Crystal & Space group & System & measured & Functional & Remark & Result \\
\hline
monoclinic Sb$_{2}$SSeI$_{2}$ & P2$_{1}$/m & -2.4% uniaxial deformation along [001] & - & PBE+D3(BJ) & - & V/N 29.4 Å³ per atom \\
rhombohedral Sc$_{2}$GaAlO$_{6}$ & R3 & - & - & DFT (PBEsol) & - & electron effective mass 0.70 mₑ \\
hexagonal cesium copper trichloride & P6$_{3}$/mmc & - & CsCuCl3 (P6122): volume = 26.94 Å³/atom (diffraction) & DFT (PBEsol) & - & V/N 25.1 Å³ per atom \\
monoclinic HfNbN$_{2}$ & C2/m & - & - & rSCAN & doubtful: it includes the strain energy of another functional's geometry & energy relative to the ordered C2/m structure 37.60 meV/atom \\
orthorhombic SrPbZr$_{2}$O$_{6}$ & Pmm2 & - & - & PBE+U & - & V/N 14.8 Å³ per atom \\
hexagonal GeZnSSe & P-6m2 & - & - & r2SCAN+rVV10 & - & calculated energy band gap 0.25 eV \\
tetragonal yttrium orthoaluminate & I4/mcm & at 16 gigapascals & YAlO3 (P63/mmc) at ambient pressure: volume = 12.34 Å³/atom (diffraction) & DFT (PBEsol) & - & V/N 9.3 Å³ per atom \\
rutile-type silica & - & at 5 gigapascals & SiO2 (P42/mnm) at ambient pressure: shear modulus = 220 GPa (ultrasonic sound velocities); SiO2 (stishovite (rutile structure), P42/mnm) at ambient pressure: C11 = 453 GPa (298 K), C12 = 211 GPa (298 K), C13 = 203 GPa (298 K); SiO2 (stishovite, P42/mnm): Young's modulus = 536.16 GPa (298 K, isotropic aggregate average from single-crystal elastic constants) & DFT (PBE) & - & G$_{H}$ 208.3 GPa; Young's modulus (Voigt–Reuss–Hill average) 505.9 GPa; elastic stiffness coefficient c$_{11}$ 420.5 GPa; elastic stiffness coefficient c$_{12}$ 198.9 GPa; elastic stiffness coefficient c$_{13}$ 190.6 GPa \\
cubic gallium antimonide & - & -2.4% uniaxial deformation along [001] & unstrained GaSb (zincblende, F-43m): band gap = 0.75 eV (300 K, direct) & GW (G₀W₀@PBE) & - & calculated energy band gap 0.88 eV \\
monoclinic Ag$_{4}$PdNiSn$_{2}$ & Pm & - & - & PW91 & - & D(E) averaged from about 0.2 eV below to about 0.2 eV above E$_{F}$ 0.431 states/eV per atom \\
rhombohedral AgCuCl$_{2}$ & R3m & - & - & r2SCANh & - & calculated energy band gap 1.49 eV \\
hexagonal zinc telluride & P6$_{3}$mc & initial structure: P63mc, variant 2 & ZnTe (F-43m): band gap = 2.26 eV (bulk) & DFT (PBEsol) & - & calculated smallest valence-to-conduction band gap at the same k-point 1.264 eV \\
WP2 & C2/m & +1% biaxial strain in the (010) plane, other dimensions held & unstrained WP2 (Cmc21): band gap = 0 eV (a metal, no gap) & DFT (PBEsol) & - & calculated energy band gap 0.00 eV \\
rhombohedral ordered AlP$_{0.25}$As$_{0.75}$ & R3m & (0001)-plane biaxial strain: -1.5% & - & GFN1-xTB (tight binding) & - & E$_{strain}$ 4.289 meV/atom; direction-averaged in-plane stress σ$_{ip}$ (positive for tension) -2.177 GPa \\
rhombohedral ordered Cd$_{3}$As$_{1.5}$P$_{0.5}$ & R-3m & - & - & DFT (PBEsol) & - & V/N 24.7 Å³ per atom \\
gallium telluride & - & freestanding sheet & - & HSE06@PBE & - & calculated smallest valence-to-conduction band gap at the same k-point 2.324 eV \\
V2WTi & Fm-3m & - & - & DFT (PBEsol) & - & wavenumber of the lowest-lying optical phonon at the Brillouin zone centre (negative if imaginary) 187.9 1/cm \\
VS2 & - & sheet & - & WC & - & wavenumber of the lowest-lying optical phonon at the Brillouin zone centre (negative if imaginary) 230.7 1/cm \\
body-centered cubic niobium & - & - & bulk modulus = 170.3 GPa (bcc) & vdW-DF-cx & - & bulk modulus B$_{0}$ 180 GPa \\
monoclinic ordered Mg$_{0.5}$Zn$_{0.5}$O & Cm & at 6 gigapascals & - & MACE-MPA-0 (machine-learned potential) & - & V/N 11.7 Å³ per atom \\
Cu6FeO4 & P42/nmc & - & - & PBE+U & - & lattice parameter a 7.219 Å; unit cell dimension c 5.227 Å \\
rhombohedral Zn$_{5}$S$_{2}$Se$_{2}$Te & R3m & (0001)-plane biaxial strain: +1.6% & - & DFT (PBEsol) & - & strain perpendicular to the (0001) plane -0.983 % \\
cubic perovskite lanthanum ferrite & - & at 4 gigapascals & LaFeO3 (orthorhombic perovskite, Pnma) at ambient pressure: saturation moment per atom = 0.0088 μB (single crystal, in a saturating field, weak ferromagnetic moment of canted antiferromagnet) & DFT (PBE) & doubtful & magnetic moment 0.53 μB/atom \\
orthorhombic C$_{3}$Si$_{7}$ & Imm2 & - & - & DFT (PBE) & - & D(E) averaged from about 0.2 eV below to about 0.2 eV above E$_{F}$ 0.163 states/eV per atom \\